Simulation summary

At the DFT (PBEsol) level, a (11-20)-oriented film of Zr (ca. 8 Å thick, outermost zirconium exchanged for hafnium) shows a work function of 3.22 eV. At the DFT-LDA level, the (001) surface plane of Ni2GeSi in P21, #4 (d_slab = 13.7 Å) shows a work function of 4.78 eV. According to DFT (PBE), the (100) surface plane of InSc4N5 in C2/m, #12 (d_slab = 13.8 Å) has a work function of 3.07 eV. At the DFT (PBEsol) level, the (001) surface plane of ScBN2 in C2/m, #12 (d_slab = 9.8 Å) shows a work function of 4.45 eV. According to DFT (r2SCAN), the (100) surface plane of FeLaSi in P4/nmm, #129 (d_slab = 12.1 Å) (remark: doubtful) has a work function of 3.10 eV. Measurements on FeLaSi (P4/nmm) find a work function of 3.2 eV (powder). According to DFT (PBEsol), the (110) surface of YHg in Pm-3m (13.0 Å film) has a work function of 3.66 eV. At the PBE+rVV10L level, a sheet of WReSe4 in Cm (2 layers) shows a work function of 4.15 eV. According to DFT (PBE), the (110) surface plane of PdPtCo2 in Pmmm, #47 (d_slab = 6.5 Å) has a work function of 5.07 eV. According to DFT (PBEsol), the (110) surface plane of NiFe2Ru in P4/mmm, #123 (d_slab = 8.4 Å) has a work function of 4.60 eV. At the DFT (PBE) level, the (101) surface plane of L10 PtPd (d_slab = 11.4 Å) shows a work function of 5.44 eV. At the DFT (PBEsol) level, the (11-20) surface plane of VBGe2 in P3m1, #156 (d_slab = 7.2 Å) shows a work function of 4.67 eV. According to PW91, the (010) surface plane of WZrSi in Ima2, #46 (d_slab = 9.4 Å) has a work function of 3.08 eV. According to WC, the (11-20) surface plane of MoTiC2 in R-3m, #166 (d_slab = 7.6 Å) has a work function of 3.88 eV. According to DFT (r2SCAN), a (11-20)-oriented film of WHfC (thickness ≈ 8 Å) has a work function of 3.48 eV. According to DFT-LDA, the (11-20) surface plane of Bh PtCo in P-6m2, #187 (d_slab = 8.0 Å) has a work function of 5.39 eV. According to PBE+D3(BJ), the (0001) surface plane of Mg2Au3 in P-3m1, #164 (d_slab = 11.2 Å) has a work function of 3.55 eV.